| Crystal | Symmetry | Case | Functional | Remark | Result | lab value |
|---|---|---|---|---|---|---|
| TiS | P63/mmc | - | DFT-PBEsol | - | cell volume per atom 14.3 A^3/atom | volume 15.18 Å³/atom (diffraction) |
| TiNbC2 | P4/mmm | - | DFT (LDA) | - | density of states within about 0.2 eV of the Fermi energy 0.327 states/eV per atom; ⟨v$_{F}$⟩ 6.161 10⁵ m/s | - |
| GaScO$_{3}$ | R32 | - | DFT-PBE | - | effective mass of electrons 0.46 m0 | - |
| TaInN$_{2}$O | C2/m | - | HSE06@PBE | - | computed minimum vertical band gap 1.985 eV | - |
| D88 Ti$_{5}$Si$_{3}$ | - | - | DFT-PBE | - | cell volume per atom 15.6 A^3/atom | volume 15.57 Å³/atom (diffraction) |
| WMoSe3Te | P3m1 | -2.25% uniaxial strain along [1-100], other dimensions held | HSE06@PBE | - | computed bandgap 1.07 eV | - |
| YScO3 | R-3c | - | DFT-r2SCAN | - | cell volume per atom 12.5 A^3/atom | - |
| tetragonal InTe | I4/mcm | under 2 GPa | SevenNet-l3i5 (machine-learned potential) | - | cell volume per atom 30.7 A^3/atom | InTe (Fm-3m) at ambient pressure: volume 29.22 Å³/atom (diffraction) |
| L21 MnCo$_{2}$Si | - | - | PET-OMat-S (machine-learned potential) | - | cell volume per atom 11.2 A^3/atom | volume 11.09 Å³/atom (diffraction) |
| TiHf$_{3}$SSe$_{7}$ | - | free-standing 2D crystal, both in-plane lattice constants changed by +4% | DFT-PBEsol | doubtful | energy relative to the unstrained structure 30.38 meV per atom | - |
| ordered InSe$_{0.5}$S$_{0.5}$ | Pm | (001) in-plane biaxial strain of -1.2% | PBE+D3(BJ) | - | effective mass of electrons 0.12 m0 | - |
| CdSrHg2 | Fm-3m | - | PBE+rVV10L | - | density of states within about 0.2 eV of the Fermi energy 0.507 states/eV per atom; ⟨v$_{F}$⟩ 8.460 10⁵ m/s | - |
| AlInO$_{3}$ | Pm$\bar{3}$m | under 6 GPa | DFT-r2SCAN | - | cell volume per atom 9.6 A^3/atom | - |
| Ti4NbN5 | C2/m | +2% uniaxial strain along [100] | PET-OMAD-S (machine-learned potential) | - | cell volume per atom 9.6 A^3/atom | - |
| W$_{3}$O$_{8}$ | Cmmm | (001) in-plane biaxial strain of +0.75% | DFT-PBE | - | cell volume per atom 11.8 A^3/atom | - |
| ordered Hf$_{0.75}$Ti$_{0.25}$Se$_{2}$ | - | free-standing 2D crystal, ΔL/L$_{0}$ = +1% along the in-plane direction orthogonal to a shortest lattice vector, other dimensions clamped | DFT-PBEsol | - | computed minimum vertical band gap 0.193 eV | - |
| MoS$_{2}$ | - | free-standing 2D crystal, uniaxial Δa/a$_{0}$ = +0.75%, with a the shortest lattice vector | DFT-PBEsol | - | mean NN distance 2.389 Å; vertical distance between the top and bottom atoms 3.113 Å; min. Mo–1NN distance 2.389 Å; longest Mo–X distance (X = first-shell neighbor) 2.395 Å; in-plane transverse strain -0.175 % | - |
| ordered W$_{0.25}$Mo$_{0.75}$S$_{2}$ | Imm2 | (010) in-plane biaxial strain of +1.2% | PBE+D3(BJ) | - | hole eff. mass (directional harmonic avg.) 0.648 m0; energy relative to the unstrained structure 4.281 meV per atom; average in-plane normal stress (+ tensile, − compressive) 3.377 GPa | - |
| BaMgSeTe | R3m | - | SevenNet-l3i5+D3(BJ) (machine-learned potential) | - | cell volume per atom 29.7 A^3/atom | - |
| SiGe$_{2}$N$_{4}$ | P2$_{1}$/m | [001], [010] shear strain component = +1.5% | DFT-PBE | - | effective mass of electrons 0.33 m0 | - |
| SnZrBa$_{2}$O$_{6}$ | Fm$\bar{3}$m | - | rSCAN | - | E$_{form}$ -3.11 eV per atom | - |
| tetragonal SrTiO3 | I4/mcm | +3% uniaxial strain along [001] | DFT-PBEsol | - | energy relative to the unstrained structure 7.990 meV per atom; σ (uniaxial, tension positive) 7.160 GPa | - |
| ordered Sn$_{0.25}$Si$_{0.25}$Ge$_{0.5}$ | P$\bar{4}$m2 | (001) in-plane biaxial strain of +1% | GFN1-xTB (tight binding) | - | energy relative to the unstrained structure 1.242 meV per atom; average in-plane normal stress (+ tensile, − compressive) 0.830 GPa | - |
| Mg2SO4 | P2/c | - | SevenNet-l3i5 (machine-learned potential) | - | min. optical phonon freq. at Γ (imag. as negative) 71.16 cm⁻¹ | - |